Compound	Space group	System	Method	Remark	Result	expt.
tetragonal HfSrO3	I4/mcm, no. 140	-	HSE06	-	computed minimum direct energy gap 5.713 eV	HfSrO3 (Pnma): band gap 6.1 eV (film, spectroscopic ellipsometry)
AgHf	P2_1/m, no. 11	-	PBEsol	doubtful: it relaxed to a cell whose proportions differ from the given one's by over 8%	ν_VRH 0.388; aggregate compressional wave velocity VP 3.605 km s⁻¹; transverse sound velocity vt of the polycrystalline aggregate 1.545 km s⁻¹; θD^el 194.4 K	-
InLu3S6	R3, no. 146	-	SevenNet-0 (machine-learned potential)	-	atomic volume 24 Å3/atom	-
GaAl4PN4	P1	-	PBEsol	-	Voigt–Reuss–Hill shear modulus 90.58 GPa; Young's modulus E in the Hill approximation 229.5 GPa; max. Γ phonon freq. (computed cell) 671.2 1/cm; mixing enthalpy with respect to I-4 GaAl4P5 and I-4 GaAl4N5 130.2 meV/atom; ν_VRH 0.267; empirically estimated Vickers hardness 13.68 GPa	-
Pt2IrW3	P4/mmm, no. 123	-	WC	-	computed band gap Eg 0.0 eV	-
PbHfSi2O8	I-4m2, no. 119	-	HSE06	-	heat of formation -2.6 eV per atom	-
Ru2Gd	Fd-3m, no. 227	keeping the GdFe2 lattice	PBEsol	without LO-TO splitting	top zone-centre optical mode 364 1/cm	-
YScO2H2	P-4m2	-	MS1	-	heat of formation -2.4 eV per atom	-
BiBaAsO6	P312, no. 149	-	BEEF-vdW	-	bulk elastic modulus 80 GPa	-
CoTiSi	P4/nmm, no. 129	-	BEEF-vdW	without LO-TO splitting	top zone-centre optical mode 415 1/cm	-
SnInCu6	P-6m2, no. 187	-	PBEsol	-	bulk elastic modulus 129 GPa	-
B4PAs2Sb	Pmm2	-	PET-OMat-S (machine-learned potential)	-	lowest Γ-point phonon frequency excluding acoustic modes (imaginary reported as negative) 120.3 1/cm; lattice thermal conductivity at 300 K, averaged over x, y and z 180.7 W/(m K); mean κ_lat of the monoisotopic crystal at T = 300 K 208.2 W/(m K)	-
CdPdMgBa	R3m, no. 160	-	HSE06	-	average DOS within approximately ±0.2 eV of the Fermi level 0.535 states/eV per atom; average Fermi velocity 6.144 10⁵ m/s; Voigt–Reuss–Hill shear modulus 13.51 GPa; Young's modulus E in the Hill approximation 35.74 GPa; C11 64.84 GPa; C12 33.19 GPa	-
Li2GeTe3	Imm2, no. 44	-	PBEsol	-	heat of formation -0.5 eV per atom	-
AuV2C	R3m, no. 160	-	HISS	-	atomic volume 12 Å3/atom	-
Al4Ag2MoNb	P-4m2, no. 115	-	HSE12s	-	computed band gap Eg 0.0 eV	-